| formula | symmetry | case | functional | remark | result | measured |
|---|---|---|---|---|---|---|
| cubic Ba₂BiTaO₆ | - | - | DFT (PBE) | - | relative energy vs. the R-3 polymorph 14.19 meV atom⁻¹ | - |
| TiSi₃O₈ | Cmmm | lattice fixed to that of SnSi₃O₈ | DFT (PBEsol) | - | calculated smallest valence-to-conduction band gap at the same k-point 1.560 eV | - |
| MgCd2ZnO4 | Pm | +2.4% biaxial strain in the (001) plane | DFT (PBEsol) | - | strain energy per atom 4.714 meV atom⁻¹; avg. in-plane stress (+ = tension) 2.527 GPa | - |
| TiNiSi₂ | P4/mmm | (110) in-plane biaxial strain of +0.75% | DFT (PBE) | - | mean density of states in a window of roughly ±0.2 eV centred on E_F 0.488 states/eV per atom; mean magnitude of the group velocity on the Fermi surface 4.057 10⁵ m/s | - |
| ScAlO3 | Cm | -1.2% uniaxial strain along [001] | DFT (PBEsol) | - | volume per atom 11.1 Å³/atom | unstrained ScAlO3 (Pnma): volume 9.30 Å³/atom (283 K, diffraction) |
| In₂NP | P4/mmm | - | DFT (PBE) | - | mean density of states in a window of roughly ±0.2 eV centred on E_F 0.395 states/eV per atom; mean magnitude of the group velocity on the Fermi surface 5.006 10⁵ m/s | - |
| V2NbTa2C5 | Immm | +1.2% uniaxial strain along [010] | MACE-MPA-0 (machine-learned potential) | - | strain energy per atom 2.712 meV atom⁻¹; uniaxial normal stress (compression negative) 6.803 GPa | - |
| magnetite (Fe₃O₄) | Fd-3m | - | DFT (PBEsol) | - | formation energy -1.26 eV atom⁻¹ | formation enthalpy -1120.9 kJ/mol, or -1.6596 eV/atom (magnetite, 298.15 K) |
| ordered In₀.₅Ga₀.₅Te | P-6m2 | (0001) in-plane biaxial strain of -0.8% | PET-OMAD-S+D3(BJ) (machine-learned potential) | - | strain energy per atom 0.934 meV atom⁻¹; avg. in-plane stress (+ = tension) -0.630 GPa | - |
| Co2Si | P63/mmc | - | revPBE | - | mean density of states in a window of roughly ±0.2 eV centred on E_F 0.853 states/eV per atom | - |
| Co3NiGeSi3 | R3 | - | SevenNet-l3i5 (machine-learned potential) | - | single-crystal elastic constant C44 57.47 GPa | - |
| MnNiSb₂ | P-3m1 | - | DFT (PBE) | not the ground state | magnetic moment 0.72 μB per atom | - |
| beta-cristobalite SiO₂ | I-42d | (001) in-plane biaxial strain of -0.5% | DFT (PBE) | without LO-TO splitting | ω_max(Γ) 1099 cm⁻¹ | unstrained SiO2 (rutile (stishovite), P42/mnm): highest zone-centre phonon 967 cm⁻¹ (Raman scattering) |
| 1T-HfS₂ | - | (0001) in-plane biaxial strain of -1.5% | GLLB-SC | - | calculated smallest valence-to-conduction band gap at the same k-point 2.626 eV | - |
| B1 CaSe | - | - | PBE+SOC | - | volume per atom 26.6 Å³/atom | - |
| GaAl₂BN₄ | Pm | - | PET-OMat-S (machine-learned potential) | - | minimum optical phonon frequency ω_min at the Γ point (imaginary modes negative) -132.8 cm⁻¹ | - |
| 6H-SiC | P63mc | started as P63mc (form 2) | rSCAN | - | relative energy vs. the sphalerite-type polymorph -0.54 meV atom⁻¹ | - |
| GeO₂ | I4₁/amd | - | MACE-MPA-0 (machine-learned potential) | - | volume per atom 10.8 Å³/atom | GeO2 (P42/mnm): volume 9.26 Å³/atom (diffraction) |
| Sr₂HgP₂ | Ibam | - | DFT (PBE) | - | density ρ 5.201 g/cc; average distance from each atom to its closest neighbor 2.870 angstrom; lattice constant a 7.119 angstrom; cell length b 12.37 angstrom; lattice constant c 6.350 angstrom; ⟨d_NN⟩ (Hg site, 4-fold coordination) 2.736 angstrom | - |
| Co₄B₃ | C2/c | (100) in-plane biaxial strain of +3% | MACE-MPA-0 (machine-learned potential) | - | volume per atom 8.6 Å³/atom | - |
| MgAl₂S₂Se₂ | I4₁md | - | PET-OMAD-S (machine-learned potential) | - | single-crystal elastic constant C44 33.00 GPa | - |
| TiGeO₄ | Cmmm | - | PET-MAD-S 1.6 (machine-learned potential) | - | minimum optical phonon frequency ω_min at the Γ point (imaginary modes negative) 118.4 cm⁻¹ | - |
| CrNbSe₄ | - | freestanding sheet, in-plane strain: +2.4%, biaxial | hybrid DFT (HSE06) | doubtful: the run may have ended in a false, metastable or unconverged electronic or spin state | maximum atom-resolved spin moment 3.043 Bohr magnetons | - |
| CuPt-ordered InP₀.₅As₀.₅ | - | - | MACE-MPA-0 (machine-learned potential) | without LO-TO splitting | ω_max(Γ) 290 cm⁻¹ | - |